According to RPBE, ordered W0.5Mo0.5Si2 (C2/m, #12) (uniaxial strain ∥ [100]: -1%) has a calculated band gap of 0.00 eV.
According to r2SCAN, ordered ZrTa0.5Nb0.5Si2 (P2/m, #10) (biaxial ε_∥ = +2%, (100) plane) has a calculated band gap of 0.00 eV.
According to PBE0, tetragonal BaTiO3 (P4mm) has a calculated band gap of 4.00 eV. Measurements on BaTiO3 (P4mm) find a band gap of 3.2 eV.
According to HSE06@PBE, Sr4As2O (I4/mmm, #139) (uniaxially strained by +3% along [110], zero transverse strain) has a calculated band gap of 1.89 eV.
According to PBE+D3(BJ), ordered Cd0.5Zn0.5S0.5Se0.5 (P3m1, #156) has a calculated band gap of 0.82 eV. In the lab, Cd0.5Zn0.5S0.5Se0.5 (wurtzite, P63mc) shows a band gap of 2.43 eV (film, 300 K, optical transmission).
At the PBE level, MgYAuPb (F-43m, #216) (biaxial ε_∥ = +2%, (001) plane) shows a calculated band gap of 0.00 eV.
According to WC, anatase TiO2 (I41/amd) has a calculated band gap of 2.07 eV. In experiments on it, the band gap is 3.23 eV (anatase).
At the GFN1-xTB (tight binding) level, Ge2SiC (P3m1, #156) (at a pressure of 1.5 GPa) shows a calculated band gap of 0.00 eV.
According to HSE06@PBE, InGaO3 (P63/mmc) has a calculated band gap of 2.84 eV. Measurements on InGaO3 (β-Ga2O3 type, C2/m) find a band gap of 3.3 eV (approximate).
At the HSE06@PBE level, orthorhombic ZnGeN2 (Pna21) (+1.5% biaxial strain in the (001) plane) shows a calculated band gap of 3.04 eV. As measured, ZnGeN2 (Pna21) has a band gap of 3.4 eV (vapor-liquid-solid grown, photoluminescence).
At the HSE06 level, PbZnO2 (Pmma, #51) (cell parameters taken from SnZnO2) shows a calculated band gap of 1.62 eV.
According to GW (G₀W₀@PBE), cuprite (Cu2O) has a calculated band gap of 1.25 eV. Measurements on Cu2O (Pn-3m) find a band gap of 2.2 eV (cuprite).